DFT results

Formula & Space group & System & Theory & Remark & Result & measured \\
\hline
Al2PSb & R3m & at 1 GPa & MS-B86bl & - & mean atomic volume 24.8 A^3/atom & - \\
Ca$_4$LiP$_3$N$_6$ & Im$\bar{3}$m, No. 229 & at the lattice parameters of LiCa$_4$B$_3$N$_6$ & SCAN+rVV10 & - & D(E) averaged from about 0.4 eV below to about 0.4 eV above E$_F$ 0.366 states/eV per atom & - \\
Ga$_2$Na$_2$STe$_3$ & P3m1, No. 156 & - & PBEsol+D3(BJ) & doubtful: it includes the strain energy of another functional's geometry & formation enthalpy -0.09 eV per atom & - \\
K2Na2STe & P4mm & - & HSE06 & - & calculated electronic band gap 2.81 eV & - \\
Ga$_2$CaTe$_4$ & Cccm, No. 66 & - & PBEsol & - & G$_{Hill}$ 17.43 GPa; isotropic Young's modulus in the Voigt–Reuss–Hill (VRH) scheme 43.75 GPa; highest Γ-point phonon frequency of the simulation cell 234.5 cm⁻¹; ν (Hill average) 0.255; longitudinal sound velocity v$_l$ (polycrystalline) 3.127 km/s; transverse elastic wave velocity in the polycrystal 1.792 km/s & - \\
LuCuO2 & P63/mmc & - & HSE06 & - & calculated minimum direct band gap 4.158 eV & - \\
Ca2Sc2O5 & P4/mmm & - & MACE-MPA-0+D3(BJ) (machine-learned potential) & doubtful: the cell is unstable against strain in DFT & single-crystal elastic constant C11 166.2 GPa; single-crystal elastic constant C12 199.0 GPa; single-crystal elastic constant C13 71.62 GPa; single-crystal elastic constant C33 159.4 GPa; single-crystal elastic constant C44 29.82 GPa & - \\
BiTeS$_2$ & C2, No. 5 & - & r²SCAN+D3(BJ) & - & calculated electronic band gap 0.79 eV & - \\
MgSr$_2$TeO$_6$ & C2/m, No. 12 & - & PBEsol & - & ε(0) 15.4 & - \\
CdCa$_2$O$_3$ & Immm, No. 71 & - & SevenNet-0 (machine-learned potential) & - & incompressibility 110 GPa & - \\
SnZrHfS$_6$ & Cm, No. 8 & -1% equibiaxial strain in (001) & rVV10 & - & lowest optical-branch frequency at the BZ center (negative for an imaginary mode) 47.71 cm⁻¹ & - \\
Na$_2$AsPS$_4$ & P1, No. 1 & - & HSE06 & - & calculated minimum direct band gap 2.391 eV & - \\
InLu$_2$S & R$\bar{3}$m, No. 166 & - & PBEsol & - & mean atomic volume 22.3 A^3/atom & - \\
RbCsTe & F$\bar{4}$3m, No. 216 & - & HSE06 & - & calculated minimum direct band gap 2.908 eV & - \\
Li3TaO4 & C2/m & -1% biaxial strain in the (001) plane & PBEsol & - & mean atomic volume 9.1 A^3/atom & unstrained Li3TaO4 (C2/c): volume = 9.43 Å³/atom (293 K, diffraction) \\
AgTaTiC & R3m, No. 160 & - & r2SCAN & - & mean atomic volume 14.5 A^3/atom & - \\
magnesium aluminum oxide spinel & Fd$\bar{3}$m, No. 227 & -2.4% equibiaxial strain in (111) & PET-MAD-S 1.6+D3(BJ) (machine-learned potential) & - & κ$_l$,avg (300 K) 44.74 W/m-K; lattice thermal conductivity perpendicular to the c axis at 300 K 44.03 W/m-K; c-axis κ$_{lat}$ at 300 K 46.14 W/m-K; average κ$_L$ at 300 K (isotopically pure) 45.45 W/m-K & unstrained MgAl2O4 (spinel, Fd-3m): thermal conductivity = 14.6 W/(m K) (298 K), thermal conductivity = 14.6 W/(m K) (300 K) \\
Zn$_4$Mg$_6$AuCu & Imm2, No. 44 & - & SevenNet-0 (machine-learned potential) & - & G$_{Hill}$ 10.15 GPa; isotropic Young's modulus in the Voigt–Reuss–Hill (VRH) scheme 28.57 GPa; highest Γ-point phonon frequency of the simulation cell 261.4 cm⁻¹; ν (Hill average) 0.407; longitudinal sound velocity v$_l$ (polycrystalline) 3.523 km/s; transverse elastic wave velocity in the polycrystal 1.392 km/s & - \\
Cs$_2$SeS$_2$ & Cmc2$_1$, No. 36 & - & LDA & - & mean atomic volume 31.3 A^3/atom & - \\
SrPb4S5 & Immm & - & r2SCAN & - & calculated electronic band gap 1.29 eV & - \\
Mo$_3$B$_2$ & P4/mbm, No. 127 & - & r2SCAN & - & formation enthalpy -0.40 eV per atom & - \\
SnCdS$_3$ & R$\bar{3}$, No. 148 & - & HSE06+D3(BJ) & - & electron effective mass 0.13 m0 & - \\
orthorhombic calcium dichloride & Pnnm, No. 58 & - & r2SCAN & - & calculated electronic band gap 6.07 eV & band gap = 10.5 eV (single crystal, XPS and quantum yield) \\
Ba2AlGa3O8 & P1 & - & r2SCAN & - & electron effective mass 0.41 m0 & - \\